Calculated properties

| Formula | Symmetry | Case | expt. | Theory | Result |
|---|---|---|---|---|---|
| GeSi5 | P2/m | P substituting for Si (site 3 of 5), 1 in 20 | - | PBE | cell parameter a 6.741 Å; b 3.900 Å; c 9.455 Å; mean dopant–neighbour distance over the 4 closest atoms 2.378 Å; change in cell volume per atom -0.903 % |
| indium arsenide | - | (001) film, thickness of about 14 Å, with substitution of the outermost As by P | - | LDA | density of states N(E) averaged over approximately E_F ± 0.2 eV 0.634 states/eV per atom |
| SnCN2H5I3 | Amm2 | - | volume = 21.13 Å³/atom (340 K, diffraction) | LDA | atomic volume 19.5 Å³/atom |
| beryllium cobalt nickel germanide (BeCoNiGe) | F-43m | (110) slab, film 7.7 angstroms in thickness | - | PBEsol | density of states N(E) averaged over approximately E_F ± 0.2 eV 0.453 states/eV per atom; maximum local spin moment 0.000 μ_B |